1. indium tin sulfide In2SnS5 [P1, triclinic]: hybrid DFT (HSE06) theoretical maximum bandgap in the neighbourhood of the Fermi energy 2.502 eV, theoretical energy gap between occupied and unoccupied states 2.502 eV
2. GeSi11 [R3], Sn substituting for Ge, 1 in 4: RS-DDH theoretical maximum bandgap in the neighbourhood of the Fermi energy 0.830 eV, theoretical energy gap between occupied and unoccupied states 0.830 eV
3. rhombohedral CrCl3 [R-3, rhombohedral], platinum substituting for chromium (Pt(Cr)), substituted fraction x = 1/8: hybrid DFT (HSE06) (remark: doubtful: the cells may be in different spin or electronic states, so their differences needn't come from the stated change) theoretical maximum bandgap in the neighbourhood of the Fermi energy 1.737 eV, theoretical energy gap between occupied and unoccupied states 1.356 eV, net μ_spin per cell 20 Bohr magnetons; vs measured: undoped CrCl3 (R-3): optical gap = 1.76 eV (single crystal, low-temperature absorbance)
4. K4Cu2SbBi [Amm2, orthorhombic], selenium substituting for antimony (Se(Sb)), substituted fraction x = 1/4: DD-RSH-CAM (remark: doubtful: the k-mesh, or the interpolation on it, may be too coarse) theoretical maximum bandgap in the neighbourhood of the Fermi energy 0.593 eV, net μ_spin per cell 1 Bohr magnetons, largest on-site spin moment 0.054 Bohr magnetons
5. cesium magnesium bromide CsMgBr3 [P6_3/mmc, hexagonal], neutral magnesium vacancy defect (Vac(Mg)), supercell size: 30 atoms: PBE0 theoretical maximum bandgap in the neighbourhood of the Fermi energy 3.946 eV, theoretical energy gap between occupied and unoccupied states 1.961 eV, net μ_spin per cell 2 Bohr magnetons, largest on-site spin moment 0.212 Bohr magnetons
6. Cu4In3AlO8 [C2/m], neutral Cu vacancy (2-fold site), 32-atom cell: DFT (r2SCAN) theoretical maximum bandgap in the neighbourhood of the Fermi energy 1.034 eV, theoretical energy gap between occupied and unoccupied states 0.000 eV
7. barium bismuth tantalum oxide Ba2BiTaO6 [R-3, rhombohedral]: DD-RSH-CAM theoretical maximum bandgap in the neighbourhood of the Fermi energy 4.318 eV, theoretical energy gap between occupied and unoccupied states 4.318 eV; vs measured: Ba2BiTaO6 (R-3): band gap = 3.2 eV (film, 40 nm, optical absorption)
8. Ba2YB2O6Cl [P2_1/m, monoclinic], neutral barium vacancy defect (Vac(Ba)) (11-fold site), supercell size: 48 atoms: RS-DDH theoretical maximum bandgap in the neighbourhood of the Fermi energy 5.039 eV, theoretical energy gap between occupied and unoccupied states 1.466 eV, net μ_spin per cell 2 Bohr magnetons, largest on-site spin moment 0.403 Bohr magnetons